Computed values

HoCr2O5 (Cmcm) by r2SCAN+U => cell volume per atom 12.2 Å^3/atom
AtCu (F-43m) by r²SCAN => cell volume per atom 30.3 Å^3/atom
Cr2RuSb6 (P21/c) by r2SCAN+rVV10 => cell volume per atom 22.2 Å^3/atom
Co₂PtSc (P4mm) by r²SCAN => cell volume per atom 14.4 Å^3/atom
AuFePd₂ (P4/mmm) by r²SCAN => cell volume per atom 15.1 Å^3/atom
CSnV₃ (Pm-3m) by r²SCAN => cell volume per atom 13.7 Å^3/atom
AgAsSe₂ (Cm), spin-restricted by r2SCAN+rVV10 => cell volume per atom 21.5 Å^3/atom; vs measured: AgAsSe2 (R-3m): volume = 22.54 Å³/atom (diffraction)
Bi₂O₃ (P3₁21) by r²SCAN => cell volume per atom 19.4 Å^3/atom; vs measured: Bi2O3 (P-421c): volume = 16.91 Å³/atom (diffraction)